Crystal	Symmetry	System	Method	Remark	Result	expt.
InAlP2	I-42d	temperature: 300	r2SCAN+rVV10	-	largest principal value of the r2SCAN BTE lattice thermal conductivity tensor at room temperature 28.61 W/m·K; mean κ_lat at room temperature with no phonon–isotope scattering (r2SCAN phonon BTE) 28.47 W/m·K; proportion of heat-carrying phonon scattering due to four-phonon interactions in an r2SCAN BTE calculation at room temperature 8.0 %; cutoff MFP giving half of the total lattice thermal conductivity at room temperature by the BTE with the r2SCAN meta-GGA 853.5 nm; a-axis lattice thermal conductivity at room temperature (r2SCAN, phonon BTE) 28.33 W/m·K; phonon thermal conductivity along b at room temperature from r²SCAN Boltzmann transport calculations 28.33 W/m·K	-
chalcopyrite AgInTe2	-	temperature: 300	r2SCAN+rVV10	-	largest principal value of the r2SCAN BTE lattice thermal conductivity tensor at room temperature 1.69 W/m·K; mean κ_lat at room temperature with no phonon–isotope scattering (r2SCAN phonon BTE) 1.60 W/m·K; proportion of heat-carrying phonon scattering due to four-phonon interactions in an r2SCAN BTE calculation at room temperature 35.0 %; cutoff MFP giving half of the total lattice thermal conductivity at room temperature by the BTE with the r2SCAN meta-GGA 96.3 nm; a-axis lattice thermal conductivity at room temperature (r2SCAN, phonon BTE) 1.55 W/m·K; phonon thermal conductivity along b at room temperature from r²SCAN Boltzmann transport calculations 1.55 W/m·K	thermal conductivity = 0.015 W/(cm K) (chalcopyrite)
Cs5SnP3	P2_1/c	temperature: 300	r2SCAN+rVV10	-	largest principal value of the r2SCAN BTE lattice thermal conductivity tensor at room temperature 0.28 W/m·K; mean κ_lat at room temperature with no phonon–isotope scattering (r2SCAN phonon BTE) 0.26 W/m·K; proportion of heat-carrying phonon scattering due to four-phonon interactions in an r2SCAN BTE calculation at room temperature 15.6 %; cutoff MFP giving half of the total lattice thermal conductivity at room temperature by the BTE with the r2SCAN meta-GGA 3.4 nm; a-axis lattice thermal conductivity at room temperature (r2SCAN, phonon BTE) 0.27 W/m·K; phonon thermal conductivity along b at room temperature from r²SCAN Boltzmann transport calculations 0.28 W/m·K	-
cubic BAs	F-43m	temperature: 300	r2SCAN+rVV10	-	largest principal value of the r2SCAN BTE lattice thermal conductivity tensor at room temperature 1424.94 W/m·K; mean κ_lat at room temperature with no phonon–isotope scattering (r2SCAN phonon BTE) 1670.79 W/m·K; proportion of heat-carrying phonon scattering due to four-phonon interactions in an r2SCAN BTE calculation at room temperature 24.0 %; cutoff MFP giving half of the total lattice thermal conductivity at room temperature by the BTE with the r2SCAN meta-GGA 1290.8 nm; a-axis lattice thermal conductivity at room temperature (r2SCAN, phonon BTE) 1424.94 W/m·K; phonon thermal conductivity along b at room temperature from r²SCAN Boltzmann transport calculations 1424.94 W/m·K	thermal conductivity = 1500 W/(m K) (295 K, nanosecond TDTR)
MoB3As5	P3m1	temperature: 300	r²SCAN	-	largest principal value of the r2SCAN BTE lattice thermal conductivity tensor at room temperature 115.54 W/m·K; mean κ_lat at room temperature with no phonon–isotope scattering (r2SCAN phonon BTE) 96.64 W/m·K; proportion of heat-carrying phonon scattering due to four-phonon interactions in an r2SCAN BTE calculation at room temperature 6.0 %; cutoff MFP giving half of the total lattice thermal conductivity at room temperature by the BTE with the r2SCAN meta-GGA 190.3 nm; a-axis lattice thermal conductivity at room temperature (r2SCAN, phonon BTE) 115.54 W/m·K; phonon thermal conductivity along b at room temperature from r²SCAN Boltzmann transport calculations 115.54 W/m·K	-
Au3AsS3	R3c	temperature: 300	r2SCAN+rVV10	-	largest principal value of the r2SCAN BTE lattice thermal conductivity tensor at room temperature 1.01 W/m·K; mean κ_lat at room temperature with no phonon–isotope scattering (r2SCAN phonon BTE) 0.89 W/m·K; proportion of heat-carrying phonon scattering due to four-phonon interactions in an r2SCAN BTE calculation at room temperature 34.4 %; cutoff MFP giving half of the total lattice thermal conductivity at room temperature by the BTE with the r2SCAN meta-GGA 6.7 nm; a-axis lattice thermal conductivity at room temperature (r2SCAN, phonon BTE) 0.83 W/m·K; phonon thermal conductivity along b at room temperature from r²SCAN Boltzmann transport calculations 0.83 W/m·K	-
Be2AsN3	Imm2	temperature: 300	r²SCAN	-	largest principal value of the r2SCAN BTE lattice thermal conductivity tensor at room temperature 197.13 W/m·K; mean κ_lat at room temperature with no phonon–isotope scattering (r2SCAN phonon BTE) 123.93 W/m·K; proportion of heat-carrying phonon scattering due to four-phonon interactions in an r2SCAN BTE calculation at room temperature 2.0 %; cutoff MFP giving half of the total lattice thermal conductivity at room temperature by the BTE with the r2SCAN meta-GGA 167.9 nm; a-axis lattice thermal conductivity at room temperature (r2SCAN, phonon BTE) 197.13 W/m·K; phonon thermal conductivity along b at room temperature from r²SCAN Boltzmann transport calculations 88.08 W/m·K	-
Cs2PbSi	P-42c	temperature: 300	r²SCAN	-	largest principal value of the r2SCAN BTE lattice thermal conductivity tensor at room temperature 0.21 W/m·K; mean κ_lat at room temperature with no phonon–isotope scattering (r2SCAN phonon BTE) 0.20 W/m·K; proportion of heat-carrying phonon scattering due to four-phonon interactions in an r2SCAN BTE calculation at room temperature 9.3 %; cutoff MFP giving half of the total lattice thermal conductivity at room temperature by the BTE with the r2SCAN meta-GGA 19.7 nm; a-axis lattice thermal conductivity at room temperature (r2SCAN, phonon BTE) 0.19 W/m·K; phonon thermal conductivity along b at room temperature from r²SCAN Boltzmann transport calculations 0.19 W/m·K	-
BeAlAsTe	R3m	temperature: 300	r²SCAN	-	largest principal value of the r2SCAN BTE lattice thermal conductivity tensor at room temperature 60.52 W/m·K; mean κ_lat at room temperature with no phonon–isotope scattering (r2SCAN phonon BTE) 64.64 W/m·K; proportion of heat-carrying phonon scattering due to four-phonon interactions in an r2SCAN BTE calculation at room temperature 10.5 %; cutoff MFP giving half of the total lattice thermal conductivity at room temperature by the BTE with the r2SCAN meta-GGA 175.7 nm; a-axis lattice thermal conductivity at room temperature (r2SCAN, phonon BTE) 60.52 W/m·K; phonon thermal conductivity along b at room temperature from r²SCAN Boltzmann transport calculations 60.52 W/m·K	-
MgZr(BO3)2	R-3	temperature: 300	r²SCAN	-	largest principal value of the r2SCAN BTE lattice thermal conductivity tensor at room temperature 9.87 W/m·K; mean κ_lat at room temperature with no phonon–isotope scattering (r2SCAN phonon BTE) 9.44 W/m·K; proportion of heat-carrying phonon scattering due to four-phonon interactions in an r2SCAN BTE calculation at room temperature 4.4 %; cutoff MFP giving half of the total lattice thermal conductivity at room temperature by the BTE with the r2SCAN meta-GGA 31.9 nm; a-axis lattice thermal conductivity at room temperature (r2SCAN, phonon BTE) 9.87 W/m·K; phonon thermal conductivity along b at room temperature from r²SCAN Boltzmann transport calculations 9.87 W/m·K	-
BaGe2As2	P4_2mc	temperature: 300	r²SCAN	-	largest principal value of the r2SCAN BTE lattice thermal conductivity tensor at room temperature 1.49 W/m·K; mean κ_lat at room temperature with no phonon–isotope scattering (r2SCAN phonon BTE) 1.50 W/m·K; proportion of heat-carrying phonon scattering due to four-phonon interactions in an r2SCAN BTE calculation at room temperature 7.5 %; cutoff MFP giving half of the total lattice thermal conductivity at room temperature by the BTE with the r2SCAN meta-GGA 48.0 nm; a-axis lattice thermal conductivity at room temperature (r2SCAN, phonon BTE) 1.49 W/m·K; phonon thermal conductivity along b at room temperature from r²SCAN Boltzmann transport calculations 1.49 W/m·K	-
ScRh3O6	R3	temperature: 300, grain: 20	r²SCAN	-	largest principal value of the r2SCAN BTE lattice thermal conductivity tensor at room temperature 30.01 W/m·K; mean κ_lat at room temperature with no phonon–isotope scattering (r2SCAN phonon BTE) 28.59 W/m·K; proportion of heat-carrying phonon scattering due to four-phonon interactions in an r2SCAN BTE calculation at room temperature 2.4 %; cutoff MFP giving half of the total lattice thermal conductivity at room temperature by the BTE with the r2SCAN meta-GGA 133.9 nm; a-axis lattice thermal conductivity at room temperature (r2SCAN, phonon BTE) 27.87 W/m·K; phonon thermal conductivity along b at room temperature from r²SCAN Boltzmann transport calculations 27.87 W/m·K	-
Zn2Te3O8	C2/c	temperature: 300	r²SCAN	-	largest principal value of the r2SCAN BTE lattice thermal conductivity tensor at room temperature 2.41 W/m·K; mean κ_lat at room temperature with no phonon–isotope scattering (r2SCAN phonon BTE) 1.88 W/m·K; proportion of heat-carrying phonon scattering due to four-phonon interactions in an r2SCAN BTE calculation at room temperature 15.3 %; cutoff MFP giving half of the total lattice thermal conductivity at room temperature by the BTE with the r2SCAN meta-GGA 14.1 nm; a-axis lattice thermal conductivity at room temperature (r2SCAN, phonon BTE) 2.14 W/m·K; phonon thermal conductivity along b at room temperature from r²SCAN Boltzmann transport calculations 1.64 W/m·K	-
Rb3TlRe4Te10	R3	temperature: 300	r2SCAN+rVV10	-	largest principal value of the r2SCAN BTE lattice thermal conductivity tensor at room temperature 0.20 W/m·K; mean κ_lat at room temperature with no phonon–isotope scattering (r2SCAN phonon BTE) 0.19 W/m·K; proportion of heat-carrying phonon scattering due to four-phonon interactions in an r2SCAN BTE calculation at room temperature 21.0 %; cutoff MFP giving half of the total lattice thermal conductivity at room temperature by the BTE with the r2SCAN meta-GGA 18.0 nm; a-axis lattice thermal conductivity at room temperature (r2SCAN, phonon BTE) 0.20 W/m·K; phonon thermal conductivity along b at room temperature from r²SCAN Boltzmann transport calculations 0.20 W/m·K	-
Si16BC14N	Pmm2	temperature: 300, grain: 20	r²SCAN	-	largest principal value of the r2SCAN BTE lattice thermal conductivity tensor at room temperature 277.21 W/m·K; mean κ_lat at room temperature with no phonon–isotope scattering (r2SCAN phonon BTE) 290.19 W/m·K; cutoff MFP giving half of the total lattice thermal conductivity at room temperature by the BTE with the r2SCAN meta-GGA 586.4 nm; a-axis lattice thermal conductivity at room temperature (r2SCAN, phonon BTE) 277.21 W/m·K; phonon thermal conductivity along b at room temperature from r²SCAN Boltzmann transport calculations 240.61 W/m·K; κ_ph ∥ c (300 K, BTE, r2SCAN) 275.74 W/m·K	-
Ag2NiGa2Te5	C2	temperature: 300	r²SCAN	without scattering by electrons or spins	largest principal value of the r2SCAN BTE lattice thermal conductivity tensor at room temperature 1.71 W/m·K; mean κ_lat at room temperature with no phonon–isotope scattering (r2SCAN phonon BTE) 1.35 W/m·K; a-axis lattice thermal conductivity at room temperature (r2SCAN, phonon BTE) 1.32 W/m·K; phonon thermal conductivity along b at room temperature from r²SCAN Boltzmann transport calculations 1.16 W/m·K; κ_ph ∥ c (300 K, BTE, r2SCAN) 1.53 W/m·K	-